The (11-20) surface of wurtzite MgO (space group P63mc) (8.3 Å film) was studied in DFT-PBE, where its E_vac − E_VBM equals 5.57 eV. When MgO (Fm-3m) is measured, the ionisation energy is 9.1 eV (UPS).
Within SevenNet-l3i5+D3(BJ) (machine-learned potential), InAl3As3Sb (space group Cm) is found to have a speed of sound (shear waves, polycrystal) of 2.378 km/s and a Debye temperature ΘD from the average sound velocity of 268.3 K.
Within DFT (r2SCAN), the (112̄0) A7 Sb surface (6.6 Å slab) (remark: doubtful: it includes the strain energy of another functional's geometry) is found to have a γ_surf of 0.44 J/m².
Within hybrid DFT (HSE06), the (110) NNb surface (space group I4₁md, no. 109) (7.1 Å slab) is found to have an electron affinity χ of 2.42 eV.
Bi substituting for Se (site 3 of 5) in Ti2ZrSSe5 (space group P3m1) (20% Bi) was studied in DFT (r2SCAN), where its average DOS within approximately ±0.4 eV of the Fermi level equals 0.321 states/eV per atom.
Within DFT-PBEsol, CrFeNi₄S₈ (space group F4̄3m, no. 216) is found to have a cell volume per atom of 14.4 Å^3/atom.
Within AM05, a neutral C vacancy (next to 6 Hf) in Hf2TaC3 (space group P-3m1) (24-atom cell, from the pure elements) (remark: doubtful: it includes the strain energy of another functional's geometry) is found to have a formation enthalpy of 1.28 eV.
the (101) tetragonal InTe surface (space group I4/mcm, no. 140) (11.1 Å slab) was studied in DFT-PBE, where its mean NN distance equals 2.905 Å, its extent of the slab's atomic coordinates along the surface normal equals 9.668 Å and its shortest nearest-neighbor distance equals 2.690 Å.
Within DFT-PBE, STe₂Zn₃ (space group I4̄m2, no. 119) is found to have a C13 of 39.73 GPa, a C33 of 70.38 GPa, a C44 of 32.71 GPa, a νH of 0.289, a polycrystalline longitudinal elastic wave velocity vl of 4.047 km/s and a speed of sound (shear waves, polycrystal) of 2.206 km/s.
Within DFT-PBEsol, the (0001) surface of TaGe2 (space group P6222) (11.2 Å film) is found to have an extent of the slab's atomic coordinates along the surface normal of 9.380 Å.
CuLiS₈Ti₄ (space group F4̄3m, no. 216) was studied in AM05 (remark: doubtful), where its average DOS within approximately ±0.4 eV of the Fermi level equals 0.469 states/eV per atom.
ordered Sn₀.₂₅Si₀.₇₅ (space group Pmma, no. 51) was studied in DFT-PBE, where its E_form equals 0.12 eV per atom.
rutile O₂Ti was studied in optB86b-vdW, where its theoretical Eg (direct) equals 1.861 eV. As measured, it has a smallest direct gap of 3.2 eV (rutile).
the (112̄0) CGeSi₂ surface (space group R3m, no. 160) (8.4 Å slab) was studied in revPBE, where its E_vac − EF equals 4.21 eV.
Bi₄Br₃ISe₄ (space group Pm, no. 6) was studied in MS2 (remark: doubtful: it relaxed to a cell whose proportions differ from the given one's by over 8%), where its E_form equals -0.55 eV per atom.
Within DFT-PBE, a neutral Zn vacancy (12-fold site) in Ir2Zn11 (space group I-43m) (26-atom cell, Ir-rich) (remark: doubtful: it includes the strain energy of another functional's geometry) is found to have a formation enthalpy of 1.07 eV.
the (110) B2 AlPt surface (13.0 Å slab) was studied in DFT-PBE, where its average DOS within approximately ±0.2 eV of the Fermi level equals 0.344 states/eV per atom.
A 2D slab of Ga₂In₄Se₅Te (space group Cm, no. 8) (2-layer) was studied in PET-OMat-S+D3(BJ) (machine-learned potential), where its cleavage energy Ecl equals 0.31 J/m².
the (100) ordered In₀.₆Ga₀.₄P surface (space group I4̄m2, no. 119) (8.2 Å slab) was studied in DFT-PBE, where its electron affinity χ equals 3.91 eV.
A 2D slab of Sb₂Se₃ (space group Pnma, no. 62) (3-layer) was studied in rev-vdW-DF2, where its E_vac − E_VBM equals 5.32 eV. Experimentally, Sb2Se3 (orthorhombic, Pbnm setting, Pnma) has an ionisation energy of 5.13 eV ((100) face, XPS valence band edge and secondary electron cut-off).
A 2D slab of BiSbTe₃ (space group P2/m, no. 10) (1 layer thick) was studied in PBE+D3(BJ), where its CBM effective mass equals 0.10 m_e.
the (112̄0) ordered In₀.₄Ga₀.₆As surface (space group R3m, no. 160) (8.2 Å slab) was studied in PET-OMAD-S (machine-learned potential), where its γ_surf equals 0.54 J/m².
AuCs₃Cu₂N₆Zr₃ (space group C222, no. 21) was studied in MACE-MPA-0 (machine-learned potential) (remark: doubtful: the cell and its end members may not have kept one structure), where its enthalpy of mixing ΔH_mix from the P4̄m2 end members CsCuZrN₂ and CsAuZrN₂ equals -9.001 meV per atom.
Ge at the P position in ordered AlP₀.₅As₀.₅ (space group P4̄m2, no. 115) (1 in every 8 substituted) was studied in DFT-PBE (remark: doubtful), where its ΔE_sub equals 2.18 eV.